Simulation summary

Within r²SCAN, rhombohedral Ta₃SnH₂ in No. 155 is found to have a highest vibration at Γ, without the longitudinal shift of 1535 cm⁻¹, a lowest optical vibration of 86 cm⁻¹ and a frequency of H in step with its own copies of 1277 cm⁻¹.
Within r²SCAN, hexagonal WH₂ in No. 186 is found to have a highest vibration at Γ, without the longitudinal shift of 1628 cm⁻¹, a lowest optical vibration of 137 cm⁻¹ and a frequency of H in step with its own copies of 1232 cm⁻¹.
rhombohedral NaCo(CO₃)₂ in No. 167 was studied in r²SCAN, where its highest vibration at Γ, without the longitudinal shift equals 1437 cm⁻¹, its frequency of the strongest infrared line equals 1377 cm⁻¹, its share of the strongest infrared line in the strength of all equals 86 %, its strength of the strongest infrared line equals 8115 km/mol per formula unit and its strength per volume of all the infrared lines equals 97.46 km/mol per Å³.
orthorhombic molybdenum dichloride dioxide in No. 42 was studied in r²SCAN+rVV10, where its highest vibration at Γ, without the longitudinal shift equals 859 cm⁻¹, its strongest Raman line between 120 and 400 cm⁻¹ equals 373 cm⁻¹, its scattering efficiency of the strongest Raman line between 120 and 400 cm⁻¹ equals 795.8 10⁻⁹ per cm and steradian, its scattering efficiency of all the Raman lines between 120 and 400 cm⁻¹, longitudinal ones aside equals 2895.0 10⁻⁹ per cm and steradian and its share of the strongest Raman line between 120 and 400 cm⁻¹ in the spectrum's area equals 16 %.
tetragonal NaMnFeAs₂ in No. 119 was studied in r²SCAN, where its highest vibration at Γ, without the longitudinal shift equals 266 cm⁻¹, its lowest optical vibration equals 74 cm⁻¹ and its frequency of Na in step with its own copies equals 78 cm⁻¹.
Within r²SCAN, tetragonal CoNiSi₄ in No. 123 is found to have a highest vibration at Γ, without the longitudinal shift of 434 cm⁻¹, a lowest optical vibration of 193 cm⁻¹ and a root-mean-square frequency of the vibrations of 300 cm⁻¹.
monoclinic Pb₂O(SeO₃) in No. 12 was studied in r²SCAN+rVV10, where its highest vibration at Γ, without the longitudinal shift equals 816 cm⁻¹, its strongest Raman line between 120 and 400 cm⁻¹ equals 150 cm⁻¹, its scattering efficiency of the strongest Raman line between 120 and 400 cm⁻¹ equals 282.6 10⁻⁹ per cm and steradian, its scattering efficiency of all the Raman lines between 120 and 400 cm⁻¹, longitudinal ones aside equals 630.5 10⁻⁹ per cm and steradian and its share of the strongest Raman line between 120 and 400 cm⁻¹ in the spectrum's area equals 16 %.
Within r²SCAN+rVV10, orthorhombic AlSI in No. 29 is found to have a highest vibration at Γ, without the longitudinal shift of 453 cm⁻¹, a strongest Raman line between 120 and 400 cm⁻¹ of 146 cm⁻¹, a scattering efficiency of the strongest Raman line between 120 and 400 cm⁻¹ of 289.0 10⁻⁹ per cm and steradian, a scattering efficiency of all the Raman lines between 120 and 400 cm⁻¹, longitudinal ones aside of 620.3 10⁻⁹ per cm and steradian and a share of the strongest Raman line between 120 and 400 cm⁻¹ in the spectrum's area of 26 %.
Within r²SCAN, monoclinic La₃Si₂O₈Cl in No. 15 is found to have a highest vibration at Γ, without the longitudinal shift of 1017 cm⁻¹, a strongest Raman line between 700 and 1400 cm⁻¹ of 833 cm⁻¹, a scattering efficiency of the strongest Raman line between 700 and 1400 cm⁻¹ of 33.1 10⁻⁹ per cm and steradian, a scattering efficiency of all the Raman lines between 700 and 1400 cm⁻¹, longitudinal ones aside of 58.6 10⁻⁹ per cm and steradian and a share of the strongest Raman line between 700 and 1400 cm⁻¹ in the spectrum's area of 14 %.
cubic Cs₂LiScCl₆ in No. 225 was studied in r²SCAN+rVV10, where its highest vibration at Γ, without the longitudinal shift equals 305 cm⁻¹, its strongest Raman line between 120 and 400 cm⁻¹ equals 160 cm⁻¹, its scattering efficiency of the strongest Raman line between 120 and 400 cm⁻¹ equals 128.1 10⁻⁹ per cm and steradian, its scattering efficiency of all the Raman lines between 120 and 400 cm⁻¹, longitudinal ones aside equals 217.7 10⁻⁹ per cm and steradian and its share of the strongest Raman line between 120 and 400 cm⁻¹ in the spectrum's area equals 58 %.
KGeCl3 in R-3 was studied in r²SCAN+rVV10, where its highest vibration at Γ, without the longitudinal shift equals 305 cm⁻¹, its scattering efficiency of the strongest Raman line above 50 cm⁻¹ equals 180.2 10⁻⁹ per cm and steradian, its scattering efficiency of all the Raman lines above 50 cm⁻¹, longitudinal ones aside equals 871.1 10⁻⁹ per cm and steradian and its share of the strongest Raman line in the area of all above 50 cm⁻¹, longitudinal ones aside equals 21 %.
hexagonal yttrium chloride in No. 176 was studied in r²SCAN+rVV10, where its highest vibration at Γ, without the longitudinal shift equals 277 cm⁻¹, its strongest Raman line between 120 and 400 cm⁻¹ equals 239 cm⁻¹, its scattering efficiency of the strongest Raman line between 120 and 400 cm⁻¹ equals 99.4 10⁻⁹ per cm and steradian, its scattering efficiency of all the Raman lines between 120 and 400 cm⁻¹, longitudinal ones aside equals 209.4 10⁻⁹ per cm and steradian and its share of the strongest Raman line between 120 and 400 cm⁻¹ in the spectrum's area equals 44 %.
orthorhombic GeBrF in No. 19 was studied in r²SCAN+rVV10, where its highest vibration at Γ, without the longitudinal shift equals 457 cm⁻¹.
rhombohedral CsCON in No. 167 was studied in r²SCAN, where its highest vibration at Γ, without the longitudinal shift equals 1540 cm⁻¹.
Within r²SCAN, rhombohedral potassium lutetium sulfide in No. 166 is found to have a highest vibration at Γ, without the longitudinal shift of 286 cm⁻¹, a frequency of the strongest Raman line of 220 cm⁻¹, a scattering efficiency of the strongest Raman line above 50 cm⁻¹ of 146.9 10⁻⁹ per cm and steradian, a scattering efficiency of all the Raman lines above 50 cm⁻¹, longitudinal ones aside of 170.9 10⁻⁹ per cm and steradian and a share of the strongest Raman line in the area of all above 50 cm⁻¹, longitudinal ones aside of 86 %. Measurements on KLuS2 (R-3m) find a highest zone-centre phonon of 287 cm⁻¹ (single crystal, 300 K, Raman).
cubic K₂IrH₆ in No. 225 was studied in r²SCAN, where its highest vibration at Γ, without the longitudinal shift equals 2064 cm⁻¹ and its lowest optical vibration equals -530 cm⁻¹.
Within r²SCAN+rVV10, monoclinic thallium zirconium chloride in No. 14 is found to have a highest vibration at Γ, without the longitudinal shift of 333 cm⁻¹, a scattering efficiency of the strongest Raman line between 120 and 400 cm⁻¹ of 229.3 10⁻⁹ per cm and steradian, a scattering efficiency of all the Raman lines between 120 and 400 cm⁻¹, longitudinal ones aside of 882.5 10⁻⁹ per cm and steradian and a share of the strongest Raman line between 120 and 400 cm⁻¹ in the spectrum's area of 25 %.
Within r²SCAN, CsRb(N3)2 in P4/mcc is found to have a highest vibration at Γ, without the longitudinal shift of 2102 cm⁻¹, a scattering efficiency of the strongest Raman line between 120 and 400 cm⁻¹ of 493.7 10⁻⁹ per cm and steradian, a scattering efficiency of all the Raman lines between 120 and 400 cm⁻¹, longitudinal ones aside of 937.0 10⁻⁹ per cm and steradian and a share of the strongest Raman line between 120 and 400 cm⁻¹ in the spectrum's area of 42 %.
rhombohedral CaTi(BO₃)₂ in No. 148 was studied in r²SCAN, where its highest vibration at Γ, without the longitudinal shift equals 1227 cm⁻¹, its strongest Raman line between 120 and 400 cm⁻¹ equals 394 cm⁻¹, its scattering efficiency of the strongest Raman line between 120 and 400 cm⁻¹ equals 161.6 10⁻⁹ per cm and steradian, its scattering efficiency of all the Raman lines between 120 and 400 cm⁻¹, longitudinal ones aside equals 199.1 10⁻⁹ per cm and steradian and its share of the strongest Raman line between 120 and 400 cm⁻¹ in the spectrum's area equals 26 %.
tetragonal barium cyanamide in No. 140 was studied in r²SCAN, where its highest vibration at Γ, without the longitudinal shift equals 2001 cm⁻¹, its strongest Raman line between 120 and 400 cm⁻¹ equals 172 cm⁻¹, its scattering efficiency of the strongest Raman line between 120 and 400 cm⁻¹ equals 597.4 10⁻⁹ per cm and steradian, its scattering efficiency of all the Raman lines between 120 and 400 cm⁻¹, longitudinal ones aside equals 1098.3 10⁻⁹ per cm and steradian and its share of the strongest Raman line between 120 and 400 cm⁻¹ in the spectrum's area equals 49 %. Measurements on it find a highest zone-centre phonon of 1960 cm⁻¹ (tetragonal, powder, FT-IR).
Within r²SCAN, rhombohedral Zr₄CN₃ in No. 166 is found to have a highest vibration at Γ, without the longitudinal shift of 593 cm⁻¹, a lowest optical vibration of 121 cm⁻¹ and a root-mean-square frequency of the vibrations of 371 cm⁻¹.
Within r²SCAN, hexagonal Na₂Zn₂AsP in No. 187 is found to have a highest vibration at Γ, without the longitudinal shift of 311 cm⁻¹, a frequency of the strongest Raman line of 280 cm⁻¹, a scattering efficiency of the strongest Raman line above 50 cm⁻¹ of 527.6 10⁻⁹ per cm and steradian, a scattering efficiency of all the Raman lines above 50 cm⁻¹, longitudinal ones aside of 652.7 10⁻⁹ per cm and steradian and a share of the strongest Raman line in the area of all above 50 cm⁻¹, longitudinal ones aside of 81 %.
Within r²SCAN, hexagonal LaRu₃Si₂ in No. 191 is found to have a highest vibration at Γ, without the longitudinal shift of 444 cm⁻¹, a lowest optical vibration of 65 cm⁻¹ and a frequency of La in step with its own copies of 78 cm⁻¹.
Within r²SCAN+rVV10, cubic Li₂ScIn in No. 225 is found to have a highest vibration at Γ, without the longitudinal shift of 395 cm⁻¹, a lowest optical vibration of 151 cm⁻¹ and a frequency of Sc in step with its own copies of 177 cm⁻¹.
scheelite-type BaMoO4 in I41/a was studied in r²SCAN, where its highest vibration at Γ, without the longitudinal shift equals 907 cm⁻¹, its strongest Raman line between 120 and 400 cm⁻¹ equals 321 cm⁻¹, its scattering efficiency of the strongest Raman line between 120 and 400 cm⁻¹ equals 148.1 10⁻⁹ per cm and steradian, its scattering efficiency of all the Raman lines between 120 and 400 cm⁻¹, longitudinal ones aside equals 364.1 10⁻⁹ per cm and steradian and its share of the strongest Raman line between 120 and 400 cm⁻¹ in the spectrum's area equals 19 %. Experimentally, BaMoO4 (I41/a) has a highest zone-centre phonon of 892 cm⁻¹ (spontaneous Raman).
Within r²SCAN, cubic CsRbMg₂H₆ in No. 225 is found to have a highest vibration at Γ, without the longitudinal shift of 1210 cm⁻¹, a frequency of the strongest infrared line of 599 cm⁻¹, a share of the strongest infrared line in the strength of all of 93 %, a strength of the strongest infrared line of 18379 km/mol per formula unit and a strength per volume of all the infrared lines of 135.25 km/mol per Å³.
Within r²SCAN, CuBS2 in I-42d is found to have a highest vibration at Γ, without the longitudinal shift of 654 cm⁻¹, a strongest Raman line between 120 and 400 cm⁻¹ of 351 cm⁻¹, a scattering efficiency of the strongest Raman line between 120 and 400 cm⁻¹ of 607.4 10⁻⁹ per cm and steradian, a scattering efficiency of all the Raman lines between 120 and 400 cm⁻¹, longitudinal ones aside of 1554.5 10⁻⁹ per cm and steradian and a share of the strongest Raman line between 120 and 400 cm⁻¹ in the spectrum's area of 30 %.
tetragonal Ta₂MoH₂ in No. 139 was studied in r²SCAN, where its highest vibration at Γ, without the longitudinal shift equals 1229 cm⁻¹, its lowest optical vibration equals 119 cm⁻¹ and its frequency of H in step with its own copies equals 1162 cm⁻¹.
Within r²SCAN+rVV10, rhombohedral Rb₄CdBr₆ in No. 167 is found to have a highest vibration at Γ, without the longitudinal shift of 138 cm⁻¹, a strongest Raman line between 120 and 400 cm⁻¹ of 138 cm⁻¹, a scattering efficiency of the strongest Raman line between 120 and 400 cm⁻¹ of 90.8 10⁻⁹ per cm and steradian, a scattering efficiency of all the Raman lines between 120 and 400 cm⁻¹, longitudinal ones aside of 90.8 10⁻⁹ per cm and steradian and a share of the strongest Raman line between 120 and 400 cm⁻¹ in the spectrum's area of 58 %.
monoclinic SbB₃O₆ in No. 5 was studied in r²SCAN+rVV10, where its highest vibration at Γ, without the longitudinal shift equals 1478 cm⁻¹, its scattering efficiency of the strongest Raman line between 120 and 400 cm⁻¹ equals 46.3 10⁻⁹ per cm and steradian, its scattering efficiency of all the Raman lines between 120 and 400 cm⁻¹, longitudinal ones aside equals 191.2 10⁻⁹ per cm and steradian and its share of the strongest Raman line between 120 and 400 cm⁻¹ in the spectrum's area equals 12 %.
Li2RuSi in P4/nmm was studied in r²SCAN, where its highest vibration at Γ, without the longitudinal shift equals 465 cm⁻¹, its lowest optical vibration equals 155 cm⁻¹ and its root-mean-square frequency of the vibrations equals 320 cm⁻¹.
Within r²SCAN+rVV10, RbPSe2F2 in C2/c is found to have a highest vibration at Γ, without the longitudinal shift of 730 cm⁻¹.